Crystal  Space group  System  experimental value  Method  Remark  Result
GeSi2(11-20) surface  P3m1  3.9 Å film with H-terminated surfaces  -  r2SCAN  -  film thickness t between the outermost non-hydrogen atom centers 1.940 Å; closest contact distance among atoms other than hydrogen 2.339 Å
ordered Hf0.5Zr0.5GeO4  I-4  Sb-for-Ge substitution (site 2 of 2), on 1 of 4 sublattice sites  -  PBEsol  -  total spin moment per cell 0.961 μ_B; maximum spin magnetic moment on a single atom 0.243 μ_B
trigonal LiNbO3(11-20) surface  -  10.4 Å thick layer  LiNbO3 (R3c): electron affinity 1.5 eV  r2SCAN  -  EA 3.65 eV
rutile-type IrO2  -  neutral Ir vacancy, 24-atom host supercell, O-rich regime  -  r2SCAN  -  formation enthalpy 1.14 eV
PbSb2O6-type CaSb2O6  -  -  volume 13.27 Å³/atom (294 K, diffraction)  MACE-MPA-0 (machine-learned potential)  -  cell volume per atom 13.9 Å³ per atom
CaCd3  -  (111)-oriented film, thickness ≈ 13 Å, Y substituted for the outermost Ca  -  WC  doubtful  density of electronic states g(E) within roughly 0.2 eV on either side of the Fermi level 0.629 states/eV per atom
LaYGa2O6  I-42m  -  -  MACE-MPA-0 (machine-learned potential)  -  E_form -2.79 eV per atom
Zr3C2N(10-10) surface  P-31m  4.9 Å thick layer  -  MACE-MPA-0 (machine-learned potential)  -  surface energy per unit area 2.67 J m⁻²
Al3P2As  P3m1  (11-20) surface, 3.9 Å film  -  PBE+D3  -  computed bandgap 2.16 eV
cubic SrSi2(001) surface  -  8.1 Å thick layer  -  HSE06  doubtful  work function Φ 3.53 eV
CoAuPb4  I422  -  -  SevenNet-l3i5 (machine-learned potential)  -  cell volume per atom 24.7 Å³ per atom
CoPdAs  Pnma  -  -  PBE  -  cell volume per atom 13.9 Å³ per atom